Computed values

TaO2 (I41/a) was studied in PBE, where its volume equals 11.9 Å³/atom.
ordered Sn<sub>0.1</sub>Si<sub>0.4</sub>Ge<sub>0.5</sub> (Imm2) was studied in PBE, where its volume equals 23.3 Å³/atom.
In experiments on unstrained BaSnO3 (Pm-3m), the volume is 13.87 Å³/atom (diffraction). cubic BaSnO3 (Pm-3m) (-1% uniaxial strain along [001]) was studied in CHGNet 0.3.0+D3(BJ) (machine-learned potential), where its volume equals 14.3 Å³/atom.
Within PET-MAD-S 1.6 (machine-learned potential), KPb<sub>2</sub>PCl<sub>2</sub> (P-6m2) (external pressure of 2 GPa) is found to have a volume of 27.4 Å³/atom.
Ba<sub>2</sub>ZrTiSe<sub>6</sub> (Pmm2) (external pressure of 3 GPa) was studied in PBE, where its volume equals 26.6 Å³/atom.
Within LDA, SnS2 (I-42d) is found to have a volume of 25.2 Å³/atom.
Within r2SCAN+rVV10, ScBaPI<sub>2</sub> (P-6m2) (external pressure of 6 GPa) is found to have a volume of 34.3 Å³/atom.
Within r²SCAN, NbTiS4 (Pmn21) is found to have a volume of 19.5 Å³/atom.
Within PBEsol, Li<sub>4</sub>Au<sub>2</sub>GaPb (R3m) is found to have a volume of 16.5 Å³/atom.
Experiment gives ScS (Fm-3m) a volume of 17.23 Å³/atom (diffraction). Within LDA, NaCl-type ScS is found to have a volume of 16.7 Å³/atom.
Within r²SCAN, CsCl-type LiAu (remark: doubtful) is found to have a volume of 14.6 Å³/atom.
ordered Sn<sub>0.125</sub>Ge<sub>0.625</sub>Si<sub>0.25</sub> (R3m) was studied in PET-OMat-S (machine-learned potential), where its volume equals 24.4 Å³/atom.
Within PET-OMat-S (machine-learned potential), MnCo<sub>2</sub>TiO<sub>6</sub> (R3) is found to have a volume of 10.3 Å³/atom.
Ge<sub>2</sub>SiN<sub>4</sub> (P2<sub>1</sub>/m) (+2% equibiaxial strain in (001)) was studied in LDA, where its volume equals 11.8 Å³/atom.
Within rigid-ion Morse (force field), ordered Ge<sub>0.5</sub>Sn<sub>0.5</sub>O<sub>2</sub> (F-43m) is found to have a volume of 24.7 Å³/atom.
Within PET-OMat-S (machine-learned potential), ZnCdHg2S2Te2 (P3m1) (-2% biaxial strain in the (0001) plane) is found to have a volume of 29.1 Å³/atom.
ordered In<sub>0.5</sub>Ga<sub>0.5</sub>Te (R3m) was studied in PBE+D3, where its volume equals 34.1 Å³/atom.
Within MACE-MPA-0 (machine-learned potential), MgCaAl<sub>4</sub>O<sub>8</sub> (F-43m) is found to have a volume of 10.4 Å³/atom.
InSbTe3 (Amm2) was studied in SevenNet-l3i5 (machine-learned potential), where its volume equals 36.3 Å³/atom.
When PtSi (Pnma) is measured, the volume is 14.79 Å³/atom (diffraction). orthorhombic PtSi (Pnma) was studied in r²SCAN, where its volume equals 15.1 Å³/atom.
LaIrGe3 (I4mm) was studied in PET-OMat-S (machine-learned potential), where its volume equals 20.4 Å³/atom.
Within PBE+D3(BJ), CuPt-type In<sub>0.5</sub>Ga<sub>0.5</sub>P is found to have a volume of 23.3 Å³/atom.
Pb<sub>3</sub>Ge<sub>2</sub>Si (P3m1) was studied in PBE, where its volume equals 32.6 Å³/atom.
In experiments on unstrained CdCl2 (R-3m), the volume is 24.94 Å³/atom (diffraction). Within LDA, CdCl<sub>2</sub> (R-3m) ([11-20] axis strained uniaxially by -2%) is found to have a volume of 22.8 Å³/atom.